Task: estimate the MACE-MPA-0 (machine-learned potential) result for N$_{2}$NbTa in P3m1.
Answer: V/N 12.8 Å^3/atom

Q: What does WC give for Ba$_{3}$HfO$_{9}$Ti$_{2}$ in Pmm2 (remark: doubtful)?
A: The harmonic mean of the directional hole effective masses is 1.232 mₑ.

Q: What does DFT (PBE) give for Pb$_{6}$Se$_{7}$Sn in I4/mmm (-2% uniaxial strain along [001])?
A: The strain averaged over the two transverse directions is 0.190 %.

Q: What does r2SCAN meta-GGA give for Cs$_{2}$NbO$_{6}$Ta in Pmm2 (-2.4% biaxial strain in the (001) plane)?
A: The longest Nb–neighbour distance in the first coordination sphere is 1.959 angstrom and the strain component in the direction normal to (001) is 3.291 %.

Q: What does MACE-MPA-0 (machine-learned potential) give for RuCo2Si6 in P-3m1 (-3% uniaxial strain along [0001])?
A: The V/N is 13.6 Å^3/atom.

Task: estimate the DFT (PBEsol) result for Al$_{3}$O$_{6}$Y in R3 (+1.6% uniaxial strain along [0001]) (remark: doubtful).
Answer: harmonic mean of the directional hole effective masses 2.111 mₑ

Q: What does DFT (PBE) give for a freestanding sheet of Bi$_{4}$SeTe$_{5}$ (+2% uniaxial strain along a shortest lattice vector)?
A: The strain energy is 1.874 meV atom⁻¹ and the uniaxial stress (tension positive) is 0.985 N/m.

Q: What does GFN1-xTB (tight binding) give for O$_{2}$Ti in P6$_{2}$22 (-4.5% biaxial strain in the (11-20) plane)?
A: The calculated band gap is 3.15 eV.
Experimentally, unstrained O2Ti (anatase, I41/amd) has a band gap of 3.14 eV (powder, single-beam photoacoustic spectroscopy).

Q: What does DFT (PBEsol) give for BF$_{4}$Li in P$\bar{4}$3m?
A: The ν (Hill average) is 0.330, the longitudinal sound velocity v$_{l}$ (polycrystalline) is 4.987 km/s, the S-wave velocity of the polycrystalline material is 2.515 km/s and the Debye temperature from elastic constants is 391.4 K.

Task: estimate the DFT (PBE) result for BaF$_{4}$Sr in P4/mmm (remark: doubtful).
Answer: harmonic mean of the directional hole effective masses 2.789 mₑ

Task: estimate the SevenNet-l3i5 (machine-learned potential) result for Na4H3F in P4/mmm (+2.25% shear strain between [110] and [001]).
Answer: minimum optical phonon frequency ω$_{min}$ at the Γ point (imaginary modes negative) 92.69 cm⁻¹

Task: estimate the WC result for Cu$_{2}$LiNaSe$_{2}$ in P4mm.
Answer: K$_{0}$ 42 GPa

Q: What does SevenNet-l3i5 (machine-learned potential) give for Co$_{6}$NbTi in P4/mmm?
A: The C$_{44}$ is 82.72 GPa, the ν (Hill average) is 0.358, the longitudinal sound velocity v$_{l}$ (polycrystalline) is 5.521 km/s, the S-wave velocity of the polycrystalline material is 2.599 km/s and the Debye temperature from elastic constants is 381.0 K.

Task: estimate the DFT (PBEsol) result for Ti3V3GaGe in R3.
Answer: V/N 14.3 Å^3/atom

Q: What does vdW-DF2 give for PbFCl-type BaClF?
A: The calculated band gap is 5.88 eV.

Q: What does PET-OMat-S (machine-learned potential) give for Fe$_{2}$MnNi$_{5}$Pd$_{4}$ in P4mm?
A: The minimum optical phonon frequency ω$_{min}$ at the Γ point (imaginary modes negative) is 89.25 cm⁻¹.

Q: What does BLYP give for B2 AuY in Pm-3m?
A: The C$_{44}$ is 32.11 GPa, the ν (Hill average) is 0.344, the longitudinal sound velocity v$_{l}$ (polycrystalline) is 3.514 km/s, the S-wave velocity of the polycrystalline material is 1.713 km/s and the Debye temperature from elastic constants is 199.4 K.

Q: What does rev-vdW-DF2 give for tausonite (O$_{3}$SrTi)?
A: The V/N is 12.1 Å^3/atom.
As measured, O3SrTi (Pm-3m) has a volume of 11.91 Å³/atom (diffraction).

Task: estimate the PBE+D3(BJ) result for S$_{2}$SeSn$_{2}$Te in P3m1 (P3m1 order with 30% unlike pairs).
Answer: ρ$_{calc}$ 5.610 g/cc, ⟨d$_{NN}$⟩ 2.693 angstrom, unit cell dimension a 3.799 angstrom and unit cell dimension c 24.07 angstrom

Q: What does EAM (force field) give for CoFeNiPt in Pmmm (+1.5% biaxial strain in the (001) plane)?
A: The V/N is 11.8 Å^3/atom.

Task: estimate the DFT (PBEsol) result for Ag$_{2}$AuInPd in R3m (-2.4% biaxial strain in the (0001) plane).
Answer: calculated band gap 0.00 eV

Q: What does WC give for a sheet of NbWZrS6 (on the lattice of NbWReS6)?
A: The workfunction is 5.86 eV.

Task: estimate the DFT-LDA result for BFeN$_{2}$ in P$\bar{3}$m1 (at 2 GPa).
Answer: calculated band gap 0.00 eV

Task: estimate the DFT (PBEsol) result for ScTaO4 in P-4m2 (at 10 GPa).
Answer: volumetric change -4.510 %